Benchmark for beta-BiI (C2/m)

Formation energy. Calculations give -0.701 eV/atom with DFT-LDA, -0.506 eV/atom with rev-vdW-DF2, -0.514 eV/atom with r²SCAN+D3(BJ), -0.339 eV/atom with r²SCAN+D4, -0.333 eV/atom with r²SCAN+D3, -0.511 eV/atom with PBE+D3(BJ), -0.542 eV/atom with MACE-MPA-0+D3(BJ) (machine-learned potential) and -0.329 eV/atom with r²SCAN+rVV10. In the lab it is -13.33 kcal/mol, or -0.289 eV/atom (formation enthalpy, 298 K).

Volume. Calculations give 41.23 Å³/atom with rVV10, 39.43 Å³/atom with PBE+D3(BJ), 39.7 Å³/atom with MACE-MPA-0+D3(BJ) (machine-learned potential), 41.4 Å³/atom with optB88-vdW, 41.49 Å³/atom with revPBE+D3, 40.5 Å³/atom with r²SCAN+rVV10, 38.01 Å³/atom with DFT-LDA, 35.73 Å³/atom with PET-OMAD-S+D3(BJ) (machine-learned potential), 40.49 Å³/atom with rev-vdW-DF2, 40.88 Å³/atom with r²SCAN+D3(BJ), 39.35 Å³/atom with PET-OMat-S+D3(BJ) (machine-learned potential), 40.65 Å³/atom with PET-MAD-S 1.6+D3(BJ) (machine-learned potential), 41.44 Å³/atom with r²SCAN+D4 and 40.92 Å³/atom with r²SCAN+D3. Experiment gives 39.78 Å³/atom (diffraction).

Band gap. Calculations give 0.58 eV with PBE+D3(BJ), 0.65 eV with PBEsol+D3(BJ), 1.13 eV with HSE06@PBE, 0.71 eV with DFT (PBE), 0.97 eV with r2SCAN meta-GGA, 0.65 eV with SCAN, 1.32 eV with GW (G0W0 from PBEsol), 0.52 eV with LDA (VWN), 1.97 eV with r²SCAN0, 0.44 eV with DFT-LDA, 0.66 eV with DFT (PBEsol), 0.97 eV with r²SCAN+D3(BJ), 1.01 eV with r²SCAN+D4 and 1.22 eV with HSE06 hybrid DFT. Experiment gives 0.12 eV (at 316 K, by angle-resolved photoemission, on a single crystal) and 0.14 eV (ARPES on cleaved).